Calculated properties

[GGA-PBE] Ga6Se7 (P2_1/m, #11): mean atomic volume = 25.3 A^3/atom
[PET-OMAD-S (machine-learned potential)] TaNbO5 (Pm, #6), (001) in-plane biaxial strain of +1.2%: elastic strain energy = 5.366 meV per atom, ⟨σ∥⟩ (tension positive) = 5.179 GPa
[GGA-PBE] AlB2-type ZrB2 (P6/mmm, #191), +3.6% axial strain in the [11-20] direction: lattice parameter c = 3.512 Å, crystallographic density Dx = 5.923 g/cm3, avg. NN distance rNN = 2.059 Å, shortest Zr nearest-neighbour distance = 2.539 Å, longest center-to-vertex distance in the Zr coordination polyhedron = 2.571 Å, mean transverse normal strain = -0.527 % [experiment: unstrained ZrB2 (P6/mmm): density = 6.17 g/cm³ (ceramic, hot-pressed); unstrained ZrB2 (hexagonal, P6/mmm): a = 3.156, c = 3.537 Å]
[GGA-PBEsol] PbGeSi4N8 (F-43m, #216): second-order elastic constant C44 = 227.7 GPa, isotropic Poisson ratio (VRH) = 0.235, longitudinal sound velocity vl (polycrystalline) = 8.582 km s⁻¹, S-wave velocity of the polycrystalline material = 5.052 km s⁻¹, elastic-constant Debye temperature TD = 784.9 K
[GGA-PBEsol] CuAu-type NbIr: in-plane ρλ product = 5.759 10⁻¹⁶ Ω m², ρλ figure of merit for c-axis transport = 6.277 10⁻¹⁶ Ω m²
[LDA] PbMgS2 (R3m), at 6 GPa: electron band mass = 0.46 mₑ
[LDA] AsF5 (I4/m, #87) (remark: doubtful: it relaxed to a cell whose proportions differ from the given one's by over 8%): mean atomic volume = 11.3 A^3/atom [experiment: AsF5 (P63/mmc): volume = 15.42 Å³/atom (diffraction)]
[PBE+U] FeCo4O5 (P-1, #2): maximum spin magnetic moment on a single atom = 3.690 Bohr magnetons
[GGA-PBE] Rb2HfF6 (P-3m1) (remark: doubtful): hole conductivity effective mass (directional harmonic mean) = 8.314 mₑ
[B3LYP] LaYO3 (P3m1, #156), -3.6% (11-20) biaxial strain, out-of-plane dimension fixed: calculated VBM–CBM gap = 6.03 eV
[AM05] thortveitite-type Mn2P2O7, (100) in-plane biaxial strain of +1%: mean atomic volume = 11.5 A^3/atom [experiment: unstrained Mn2P2O7 (C2/m): volume = 11.45 Å³/atom (diffraction)]
[PET-MAD-S 1.6 (machine-learned potential)] Ti3Cr3S (Cm, #8), (010) in-plane biaxial strain of +1.6%: elastic strain energy = 4.712 meV per atom, ⟨σ∥⟩ (tension positive) = 3.320 GPa